Calculations on CrFe2Ni5 in I4/mmm (-2% biaxial strain in the (001) plane) with PBEsol+DMFT yield a calculated band gap of 0.00 eV.
Calculations on W6PtRh in P4/mmm (at 1.5 GPa) with DFT (r2SCAN) yield a calculated band gap of 0.00 eV.
With HISS+SOC, we obtain for Sc2TaC2 in C2/c (-1% biaxial strain in the (001) plane) a calculated band gap of 0.00 eV.
With AM05, we obtain for the vanadium niobium tantalum oxide VNbTaO₆ in P4₂nm (spin-unpolarized) a calculated band gap of 0.00 eV.
Calculations on the gold indium antimonide Au₆InSb in Pmm2 (+1.5% uniaxial deformation along [100]) with hybrid DFT (HSE06) yield a calculated band gap of 0.00 eV.
Calculations on the zirconium tantalum selenide ZrTaSe₄ in C2/m with rev-vdW-DF2 yield a calculated band gap of 0.00 eV.
With hybrid DFT (HSE06), we obtain for the Mn-Co-Pt-Ni compound Mn₄CoPtNi₄ in P4/m ((001) biaxial strain, ε = +2%) (remark: not the ground state) a calculated band gap of 0.00 eV.
With PBE0, we obtain for ordered CuGa₀.₅Al₀.₅O₂ in P3̄m1 ((0001) biaxial strain, ε = +0.8%) a calculated band gap of 3.18 eV. In experiments on unstrained CuGa0.5Al0.5O2 (alloy, R-3m), the band gap is 2.84 eV (optical absorption).
Calculations on the Ti-Co-Sn compound TiCo₂Sn in P4/mmm ((001) biaxial strain, ε = -0.5%) with hybrid DFT (HSE06) (remark: doubtful) yield a calculated band gap of 0.00 eV.
With revM11, we obtain for MgCdTe2 in Amm2 (+2% uniaxial strain along [010]) a calculated band gap of 6.25 eV.
Calculations on Cs2LiCrH6 in P-3m1 with hybrid DFT (HSE06) yield a calculated band gap of 4.82 eV.
Calculations on zinc-blende BeS in F-43m (-0.75% biaxial strain in the (111) plane) with DD-RSH-CAM yield a calculated band gap of 4.52 eV. Measurements on unstrained BeS (F-43m) find a band gap of 5.5 eV.